DFT results

Q: What does MACE-MPA-0 (machine-learned potential) give for In2Al5AsSb4P2 (Cm) (+0.5% uniaxial strain along [100])?
A: The volume is 27.4 A^3/atom.

Q: What does PBE+U give for Be3Gd2Zn3Sb3 (P-62m)?
A: The volume is 19.9 A^3/atom.

Task: estimate the WC result for orthorhombic PbCdTi2 (Pmmm, No. 47).
Answer: volume 19.2 A^3/atom

Task: estimate the DFT-PBEsol result for Sc3InGa2N6 (Cm) (-0.75% biaxial strain in the (001) plane).
Answer: volume 10.7 A^3/atom

Q: What does PET-OMAD-S (machine-learned potential) give for tetragonal ZnSc2Si (P4/mmm, No. 123) (under an applied pressure of 4.5 GPa) (remark: doubtful: it relaxed to a cell whose proportions differ from the given one's by over 8%)?
A: The volume is 16.6 A^3/atom.

Q: What does PBE+U give for orthorhombic CrCuK3O4 (Cmcm, No. 63)?
A: The volume is 18.1 A^3/atom.

Q: What does DFT-r2SCAN give for cubic LaCa2 (Fd-3m, No. 227)?
A: The volume is 44.2 A^3/atom.

Measurements on MgAg (Pm-3m) find a volume of 17.64 Å³/atom (diffraction).
Q: What does SevenNet-0 (machine-learned potential) give for MgAg (R-3m)?
A: The volume is 19.0 A^3/atom.

Task: estimate the DFT-PBEsol result for Sr2HfSnO6 (Fm-3m).
Answer: volume 13.6 A^3/atom

Q: What does EAM (force field) give for cubic CoMo2 (Fm-3m, No. 225) (under an applied pressure of 16 GPa)?
A: The volume is 15.6 A^3/atom.

Task: estimate the PET-OMat-S (machine-learned potential) result for hexagonal Hg2AsF (P-6m2, No. 187).
Answer: volume 24.7 A^3/atom

Q: What does GFN1-xTB (tight binding) give for orthorhombic Ga3In2P4As (Imm2, No. 44) ((010) plane strained biaxially by -0.8%)?
A: The volume is 23.5 A^3/atom.